Calculated properties

HfSiC2 in Cm, Ga_Si defect (site 1 of 4), on 1 of 12 sublattice sites
functional: TPSS
remark: doubtful: it includes the strain energy of another functional's geometry
substitution energy E_sub: 1.44 eV

TiGeSi2C2Sn2 in P3m1
functional: GGA-PBEsol
remark: doubtful: it includes the strain energy of another functional's geometry
E_form: 0.57 eV per atom

tantalum niobium oxide (TaNbO5) in Pmc21
functional: GGA-PBE
V/N: 17.9 Å3/atom

rock-salt lutetium monobismuthide in Fm-3m, (001) slab, film thickness 12.4 Å
functional: GGA-PBE
vacuum work function: 4.04 eV

titanium iridium oxide (TiIrO4) in Cmmm, Rh_Ir defect, on 1 of 4 sublattice sites
functional: GGA-PBEsol
DOS near EF (about ±0.4 eV): 0.366 states/eV per atom

stishovite (SiO2) in P42/mnm, (100) surface, 6.4 Å film
functional: GGA-PBE
surface energy σ: 0.95 J/m2
experimental value: SiO2 (phase not stated): mean surface energy 0.2577 J/m² (powder, filler surface in air, sum of dispersion and polar components, gravimetric wetting measurement)

AuInTe2 in R3m
functional: PBE+D3
DOS near EF (about ±0.2 eV): 0.221 states/eV per atom
average band velocity magnitude at EF: 4.264 10⁵ m/s

Cd-Al compound Cd2Al5 in I4/mmm, (100) slab, film thickness 5.9 Å
functional: PW91
vacuum work function: 3.75 eV

zinc cadmium bismuth oxide (ZnCdBi4O12) in Pm
functional: BLYP
remark: doubtful: it includes the strain energy of another functional's geometry
E_form: -0.70 eV per atom

Ge2SiN4 in I-42d, B substituting for Ge, 1 in 8
functional: GGA-PBE
theoretical largest Eg near the Fermi energy: 2.625 eV
theoretical E_gap (HOMO-LUMO): 0.000 eV

Al3In2As4Sb in Cm
functional: r²SCAN
directionally averaged hole effective mass (harmonic mean): 0.186 m_0

platinum nickel silicide (PtNiSi) in I-4m2
functional: PET-OMat-S (machine-learned potential)
arithmetic mean of the Voigt and Reuss shear moduli: 40.17 GPa
isotropic Young's modulus in the Voigt–Reuss–Hill (VRH) scheme: 112.3 GPa
C11: 247.9 GPa
C12: 134.5 GPa
C13: 165.2 GPa
C33: 220.1 GPa

AuAlAsBr in Cc, (010) surface, 22.8 Å film
functional: GGA-PBE
remark: doubtful: it includes the strain energy of another functional's geometry
surface energy σ: 0.25 J/m2

Rb2PtS2 in Immm, Au substituting for Pt, 14.3% Au
functional: PBE0@PBE
theoretical E_gap (HOMO-LUMO): 1.677 eV
total spin moment ms of the cell: 0.999 Bohr magnetons
maximum site-projected spin moment: 0.264 Bohr magnetons

Zn2SSe in P-4m2, neutral V_S defect, 32-atom cell, μi = μi(pure element)
functional: SevenNet-0 (machine-learned potential)
formation energy E_f: 3.74 eV

orthorhombic nickel monogermanide
functional: GGA-PBEsol
V/N: 13.1 Å3/atom
experimental value: volume 13.40 Å³/atom (diffraction)

chalcopyrite silver gallium ditelluride
functional: PET-OMAD-S (machine-learned potential)
C44: 23.33 GPa
Poisson's ratio (Voigt–Reuss–Hill average): 0.333
polycrystalline longitudinal elastic wave velocity vl: 3.398 km s⁻¹
polycrystalline shear wave velocity: 1.702 km s⁻¹
Debye temperature ΘD from the average sound velocity: 182.9 K
experimental value: longitudinal speed of sound 2.99 km/s, Debye temperature 212 K (chalcopyrite)

titanium tantalum aluminum carbide (TiTaAlC) in P-3m1, Si_Al defect, on 1 of 8 sublattice sites
functional: GGA-PBEsol
substitution energy E_sub: -0.28 eV

orthorhombic platinum monosilicide, (001) slab, film thickness 8.9 Å
functional: GGA-PBEsol
surface energy σ: 1.73 J/m2

KCsBrI in Pmm2, neutral V_K defect, (100) biaxial strain ε = +1% (indexed on the ordered crystal's axes), 32 atoms per cell, elemental reference states
functional: PBEsol+D3(BJ)
formation energy E_f: 4.55 eV

AlIn2AsSb2 in P3m1, (11-20) slab, film thickness 6.7 Å
functional: GGA-PBE
surface energy σ: 0.36 J/m2

yttrium calcium selenide (Y2CaSe4) in Fd-3m
functional: r2SCAN+rVV10
theoretical bandgap: 2.56 eV

hexagonal molybdenum monophosphide, (11-20) slab, film thickness 6.4 Å
functional: r²SCAN
vacuum work function: 4.60 eV

In2Al4TeSe3S2, nanosheet
functional: HSE06@PBE
theoretical bandgap: 2.80 eV

vanadium nickel silicide (VNiSi) in P-62m
functional: GGA-PBE
remark: not the ground state
DOS near EF (about ±0.4 eV): 0.947 states/eV per atom
degree of spin polarisation around EF: 12.80 %
maximum site-projected spin moment: 0.574 Bohr magnetons

Pt2Mo-type Ni2Mo in Immm, (001) slab, film thickness 7.6 Å
functional: GGA-PBEsol
surface energy σ: 2.93 J/m2

cadmium zinc selenide (CdZnSe2) in R3m, (11-20) slab, film thickness 6.2 Å
functional: GGA-PBEsol
surface energy σ: 0.37 J/m2

InGa3O6 in R3
functional: GGA-PBE
remark: doubtful: it includes the strain energy of another functional's geometry
E_form: -1.70 eV per atom

Ca4OF6 in P42/nmc
functional: DFT-LDA
electron effective mass m*: 0.58 m_0

Cd2SSe in Pmn21, (100) slab, film thickness 8.3 Å
functional: HSE06@PBE
theoretical bandgap: 2.63 eV

Hf2CN in C2/m, (100) slab, film thickness 14.6 Å
functional: GGA-PBEsol
DOS near EF (about ±0.2 eV): 0.240 states/eV per atom

zirconium titanium tin sulfide (ZrTiSn2S8), nanosheet
functional: GGA-PBE
ionization potential: 6.49 eV